Simulation summary

ZnTe (zinc telluride) (F-43m)
functional: PBE
conduction-band effective mass: 0.09 m₀
measured: electron mass = 0.13 m_e

ordered Sn0.5Ge0.25Si0.25O2 (P3m1)
functional: PBE
conduction-band effective mass: 0.36 m₀

BaSr2Ti3O9 (P-3m1), +1% biaxial strain in the (0001) plane
functional: mBJ
remark: doubtful: the result may have an error that comes from the set-up or the analysis
conduction-band effective mass: 0.79 m₀

TiSiO4 (titanium orthosilicate) (C2)
functional: PBE
remark: doubtful
conduction-band effective mass: 6.15 m₀